SbNb<sub>2</sub>VO<sub>10</sub> (space group Pm) was studied in WC (remark: doubtful: it includes the strain energy of another functional's geometry), where its ΔE<sub>f</sub> equals -2.2 eV per atom.
Within PBE, NdNi₂GeC (space group Cmcm, #63) is found to have a unit-cell edge length a of 3.882 Å, a length of lattice vector b of 11.03 Å and a length of lattice vector c of 6.884 Å.
Hf<sub>4</sub>Ti<sub>2</sub>C<sub>3</sub>N<sub>3</sub> (space group Pm) (sheared by +2.25% between the [001] and [010] axes) was studied in PBEsol, where its density of states within about 0.4 eV of the Fermi energy equals 0.270 states/eV per atom, its E<sub>strained</sub> − E<sub>unstrained</sub> equals 3.565 meV per atom and its τ<sub>shear</sub> equals 4.556 GPa.
Within PBE, NaCl-type terbium nitride (-0.8% uniaxial deformation along [111]) (remark: doubtful) is found to have a density of states within about 0.2 eV of the Fermi energy of 1.042 states/eV per atom and a spin polarization near the Fermi level of -93.46 %.
Within PET-OMAD-S (machine-learned potential), ordered SnS<sub>0.25</sub>Se<sub>0.25</sub>Te<sub>0.5</sub> (space group P2/m) (-3% equibiaxial strain in (001)) is found to have a V/N of 27 A^3/atom.
MgPbHfTiO<sub>6</sub> (space group F-43m) was studied in PBE, where its average electron effective mass equals 0.45 m_0.
Within PBE, LiCoF<sub>4</sub> (space group P2<sub>1</sub>/c) (-1% uniaxial deformation along [010]) is found to have a maximum first-shell bond length around fluorine of 2.036 Å and an average Poisson strain of 0.337 %.
Within CHGNet 0.3.0+D3(BJ) (machine-learned potential), SnCdO<sub>2</sub> (space group P4mm) (at 1.5 GPa) is found to have a V/N of 15 A^3/atom.
Within PET-OMAD-S+D3(BJ) (machine-learned potential), KScHf<sub>2</sub>O<sub>6</sub> (space group Amm2) is found to have a V/N of 13 A^3/atom.
Within r2SCAN, Nb<sub>3</sub>WO<sub>8</sub> (space group C2/m) is found to have a unit-cell edge length a of 9.915 Å, a length of lattice vector b of 5.663 Å, a length of lattice vector c of 4.951 Å, a density of 7.055 g/cm3, a mean distance to the closest neighbouring atom of 1.996 Å and a lattice angle β of the conventional cell of 90.19 deg.
gallium arsenide (space group P6<sub>3</sub>/mmc) (at 12 GPa) was studied in PBEsol, where its unit-cell edge length a equals 3.545 Å, its length of lattice vector c equals 6.189 Å, its density equals 7.131 g/cm3, its mean distance to the closest neighbouring atom equals 2.566 Å, its d<sub>min</sub>(As–first shell) equals 2.566 Å and its maximum first-shell bond length around arsenic equals 2.566 Å. Measurements on GaAs (cubic, F-43m) at ambient pressure find a density of 5.3 g/cm³ (single crystal).
Within CHGNet 0.3.0 (machine-learned potential), Nb2S5 (space group I4/mmm) (at 2 GPa) is found to have a V/N of 33 A^3/atom.
Within MS2, lanthanum monoxide (space group Fm-3m) is found to have a calculated VBM–CBM gap of 0.0 eV. Measurements on it find a band gap of 0 eV (NaCl type, metallic, no gap).
ordered MoSe<sub>0.5</sub>Te<sub>1.5</sub> (space group P3m1) (-2% uniaxial deformation along [0001]) was studied in rVV10, where its E<sub>strained</sub> − E<sub>unstrained</sub> equals 1.717 meV per atom and its σ (uniaxial, tension positive) equals -1.137 GPa.
Within HSE06@PBE, Na<sub>2</sub>CdSnO<sub>4</sub> (space group I-4m2) (at 3 GPa) is found to have a calculated VBM–CBM gap of 2.4 eV.
Within GFN1-xTB (tight binding), Ge5C3 (space group P-43m) is found to have an empirically predicted hardness H<sub>V</sub> of 10.29 GPa, a longitudinal sound velocity v<sub>l</sub> (polycrystalline) of 6.252 km s⁻¹, a polycrystalline transverse sound velocity of 3.549 km s⁻¹ and a Θ<sub>D</sub> (elastic) of 473.1 K.
Within optB88-vdW, HfTi4Se10 (space group P-3m1) (-3.6% biaxial strain in the (0001) plane) is found to have a density of states within about 0.4 eV of the Fermi energy of 0.289 states/eV per atom, an E<sub>strained</sub> − E<sub>unstrained</sub> of 26.25 meV per atom and an average in-plane stress (tensile positive) of -5.157 GPa.
Within PBEsol, LaRu<sub>3</sub>Si<sub>2</sub> (space group P6/mmm) (+1.2% equibiaxial strain in (0001)) is found to have a unit-cell edge length a of 5.677 Å, a length of lattice vector c of 3.532 Å, a density of 8.394 g/cm3, a mean distance to the closest neighbouring atom of 2.554 Å, a d<sub>min</sub>(Si–first shell) of 2.409 Å and a maximum first-shell bond length around silicon of 2.409 Å. When unstrained LaRu3Si2 (P6/mmm) is measured, a = 5.676, c = 3.558 Å (powder XRD at room temperature).
Pd<sub>2</sub>Ge (space group P6<sub>3</sub>/mmc) was studied in PBEsol, where its unit-cell edge length a equals 4.268 Å, its length of lattice vector c equals 5.555 Å, its density equals 10.82 g/cm3 and its mean distance to the closest neighbouring atom equals 2.569 Å. When Pd2Ge (Fe2P type, P-62m) is measured, the density is 10.69 g/cm³ (X-ray density).
BaGeCO (space group P3m1) (lattice parameters set to PbGeCO values) was studied in PBE, where its density of states within about 0.2 eV of the Fermi energy equals 1.001 states/eV per atom and its mean Fermi speed equals 2.199 10⁵ m/s.
TiWO<sub>5</sub> (space group I4mm) was studied in PBEsol, where its calculated VBM–CBM gap equals 0.7 eV.
Li<sub>2</sub>SrSnS<sub>4</sub> (space group I-42m) was studied in r2SCAN, where its average electron effective mass equals 0.67 m_0.
Within LAK, ordered Al<sub>0.5</sub>Ga<sub>0.5</sub>P<sub>0.5</sub>As<sub>0.5</sub> (space group Pmc2<sub>1</sub>) (sheared by +3.6% between the [001] and [010] axes) is found to have a hole effective mass m<sub>h</sub>* harmonically averaged over directions of 0.328 m_0.
CsVMo<sub>2</sub>O<sub>8</sub> (space group P-3m1) (at 8 GPa) was studied in PBEsol, where its unit-cell edge length a equals 5.539 Å, its length of lattice vector c equals 7.010 Å, its density equals 4.491 g/cm3, its mean distance to the closest neighbouring atom equals 1.860 Å, its d<sub>min</sub>(Cs–first shell) equals 2.853 Å and its maximum first-shell bond length around cesium equals 3.198 Å. When CsVMo2O8 (P-3m1) at ambient pressure is measured, a = 5.662, c = 7.976 Å (diffraction).
Within SevenNet-0 (machine-learned potential), TlGaAlSb<sub>3</sub> (space group Imm2) is found to have a wavenumber of the lowest-lying optical phonon at the Brillouin zone centre (negative if imaginary) of 41.65 cm-1.
YSc<sub>2</sub>GaN<sub>4</sub> (space group I4/mmm) was studied in PET-OMat-S (machine-learned potential), where its V/N equals 12 A^3/atom.
Within PET-MAD-S 1.6 (machine-learned potential), Zr<sub>3</sub>CN (space group R-3) is found to have a ΔE<sub>f</sub> of -1.3 eV per atom.
Within PET-OMat-S (machine-learned potential), Al<sub>2</sub>AgCu (space group P-6m2) (remark: without LO-TO splitting) is found to have a highest-frequency Γ mode without LO–TO splitting of 295 cm-1.
Ga<sub>3</sub>V<sub>2</sub>As<sub>3</sub> (space group R32) was studied in PBEsol, where its V/N equals 16 A^3/atom.
Within PET-OMat-S (machine-learned potential), Pb<sub>2</sub>HfSnO<sub>6</sub> (space group Pmm2) (+2% equibiaxial strain in (010)) is found to have an E<sub>strained</sub> − E<sub>unstrained</sub> of 7.905 meV per atom and an average in-plane stress (tensile positive) of 4.151 GPa.
Within PBE, Sn3Si (space group P3m1) is found to have a V/N of 32 A^3/atom.
Within r2SCAN+SOC, KBiO<sub>2</sub> (space group R-3m) (lattice parameters set to RbBiO<sub>2</sub> values) is found to have a hole effective mass m<sub>h</sub>* harmonically averaged over directions of 2.574 m_0.